First-principles data

Task: estimate the DFT (PBEsol) result for the (010) surface of CrFeB2 (Pmc21) (12.2 Å film).
Answer: net magnetization 0.60 μB/atom

Task: estimate the DFT (PBE) result for a (110)-oriented ZB gallium monoarsenide surface (film 12.2 angstroms in thickness).
Answer: electron affinity χ 4.06 eV
Measurements on the (110) surface of GaAs (F-43m) find an electron affinity of 4.07 eV (single crystal, (110) face, photoelectric threshold minus gap).

Q: What does PBEsol+D3 give for Ba substituting for La (site 2 of 2) in LiLa4AuO8 (Cmmm) (1 in 8)?
A: The maximum local spin moment is 0.064 μB.

Q: What does revPBE give for a (0001)-oriented A-type lanthanum sesquioxide surface (film 12.4 angstroms in thickness)?
A: The ionization energy is 5.42 eV.

Task: estimate the DFT (PBE) result for a (001)-oriented C49 zirconium disilicide surface (film 7.4 angstroms in thickness).
Answer: calculated band-gap energy 0.00 eV
Measurements on bulk ZrSi2 (Cmcm) find a band gap of 0 eV (metallic, no gap).

Task: estimate the DFT (PBEsol) result for a neutral N vacancy (site 1 of 3) in Zr6CN5 (P-3m1) (36-atom cell).
Answer: density of states within about 0.4 eV of the Fermi energy 0.290 states/eV per atom

Q: What does DFT (PBEsol) give for HfO2 (Pbca)?
A: The calculated E_g^dir is 3.937 eV.
As measured, HfO2 (phase not stated) has a smallest direct gap of 5.9 eV.

Q: What does DFT (PBE) give for a neutral Te vacancy (next to 2 Al, 1 Ga and 1 In) in AlIn3Ga2Te4S4 (Pm) (28-atom cell, from the pure elements)?
A: The defect formation energy is 0.29 eV.

Q: What does DFT (r2SCAN) give for a (11-20)-oriented MgInAlO4 surface (#160) (film 8.3 angstroms in thickness)?
A: The calculated E_g^dir is 2.453 eV.

Task: estimate the r2SCAN+rVV10 result for zirconium titanate (#51).
Answer: formation enthalpy -3.53 eV/atom
As measured, ZrTiO4 (Pbcn) has a formation enthalpy of -2024.1 kJ/mol (298 K).

Q: What does DFT (PBEsol) give for substitutional nitrogen on the phosphorus site (next to 1 Ga and 3 In) in InGaPSb (#156) (1 of 8 replaced)?
A: The unit-cell edge length a is 4.173 Å, the c-axis lattice parameter is 13.87 Å, the mean dopant–neighbour distance over the 4 closest atoms is 2.209 Å and the volume change per atom is -3.009 %.

Task: estimate the DFT (r2SCAN) result for a (110)-oriented L10 PdPt surface (film 13.6 angstroms in thickness).
Answer: density of states within about 0.2 eV of the Fermi energy 1.768 states/eV per atom

Q: What does revTPSS give for a neutral oxygen vacancy defect (next to 2 Ta) in yttrium orthotantalate (#119) (30-atom cell, chemical potentials of the pure elements) (remark: doubtful: it includes the strain energy of another functional's geometry)?
A: The defect formation energy is 6.28 eV.

Q: What does DFT (PBEsol) give for a neutral mercury vacancy defect (site 2 of 3) in HgCdS2 (#8) (supercell of 36 atoms) (remark: doubtful)?
A: The net spin magnetization integrated over the cell is 0.250 μB and the maximum local spin moment is 0.082 μB.

Q: What does MACE-MPA-0 (machine-learned potential) give for a neutral oxygen vacancy defect (site 8 of 8) in MgZnO2 (#8) (32-atom cell, chemical potentials of the pure elements)?
A: The defect formation energy is 4.78 eV.

Task: estimate the DFT (PBE) result for the (001) surface of RuS2 (Pnnm) (14.4 Å film).
Answer: surface energy 1.39 J/m2

Q: What does DFT-LDA give for a neutral native phosphorus interstitial in Al2PAs (#160) (-1% equibiaxial strain in (0001) ∥ cubic {111}, supercell size: 28 atoms) (remark: doubtful: the moment doesn't fit the electron count, so bands are partly filled on this k-mesh)?
A: The net spin magnetization integrated over the cell is 0.555 μB and the maximum local spin moment is 0.168 μB.

Q: What does DFT (r2SCAN) give for the (110) surface of galena (PbS) (Fm-3m) (12.5 Å film) (remark: doubtful: it includes the strain energy of another functional's geometry)?
A: The surface energy is 0.32 J/m2.

Q: What does HSE06@PBE give for cubic BAs (F-43m)?
A: The calculated E_g^dir is 4.071 eV.
Measurements on it find a smallest direct gap of 4.12 eV (zinc blende, 300 K, spectroscopic ellipsometry).

Q: What does DFT (PBE) give for substitutional aluminum on the zinc site in Pt6ZnSn (#123) (1 of 4 replaced)?
A: The density of states within about 0.4 eV of the Fermi energy is 0.610 states/eV per atom.

Q: What does PET-OMat-S+D3(BJ) (machine-learned potential) give for a neutral tungsten vacancy defect (site 1 of 2) in WMoS3Se (#156) (36-atom cell, chemical potentials of the pure elements)?
A: The defect formation energy is 5.88 eV.

Task: estimate the PBE+D3(BJ) result for a 2D sheet of platinum disulphide (#164) (2-layer).
Answer: m_e* 0.37 m0

Task: estimate the DFT (r2SCAN) result for a (11-20)-oriented molybdenum mononitride surface (#194) (film 4.2 angstroms in thickness).
Answer: work function φ 4.02 eV
As measured, MoN (phase not stated) has a work function of 5.33 eV (capacitor top electrode material).

Task: estimate the DFT (r2SCAN) result for a neutral tungsten vacancy defect (next to 10 Si) in W2GeSi3 (#65) (supercell of 24 atoms).
Answer: density of states within about 0.4 eV of the Fermi energy 0.211 states/eV per atom

Task: estimate the DFT (r2SCAN) result for Bi7Si (#221).
Answer: density of states within about 0.4 eV of the Fermi energy 0.531 states/eV per atom

Q: What does DFT (PBEsol) give for substitutional chlorine on the sulfur site (site 1 of 6) in CdZn5S6 (#156) (1 of 18 replaced) (remark: doubtful)?
A: The energy of substitution is 1.43 eV.

Task: estimate the DFT (PBEsol) result for a (110)-oriented RhNiAl2 surface (#123) (film 4.2 angstroms in thickness) (remark: doubtful: it includes the strain energy of another functional's geometry).
Answer: surface energy 1.99 J/m2

Task: estimate the DFT (PBEsol) result for a neutral C interstitial in Ba3Mo2O7 (I4/mmm) (24-atom cell, from the pure elements).
Answer: defect formation energy 7.54 eV

Q: What does DFT (PBE) give for substitutional arsenic on the tellurium site in InBTeF4 (#216) (1 of 4 replaced)?
A: The unit-cell edge length a is 7.708 Å, the mean dopant–neighbour distance over the 20 closest atoms is 3.153 Å and the volume change per atom is -0.588 %.

Q: What does PET-OMAD-S (machine-learned potential) give for Sn4AsP3 (#221)?
A: The G_Hill is 40.05 GPa, the polycrystalline Young's modulus (Hill) is 102.2 GPa, the maximum zone-centre phonon frequency ω_max of the modelled cell is 219.4 cm^-1, the ΔE_mix vs. Fm-3m SnP and Fm-3m SnAs is 9.670 meV per atom, the ν (Hill average) is 0.277 and the aggregate compressional wave velocity V_P is 4.575 km/s.

Q: What does DFT (PBEsol) give for substitutional sulfur on the selenium site in PdSbSe (#198) (1 of 8 replaced)?
A: The energy of substitution is 0.02 eV.

Q: What does PBE+D3(BJ) give for a neutral native gallium interstitial in Ga4PAs3 (#25) (32-atom cell, chemical potentials of the pure elements) (remark: doubtful: it includes the strain energy of another functional's geometry)?
A: The defect formation energy is 3.02 eV.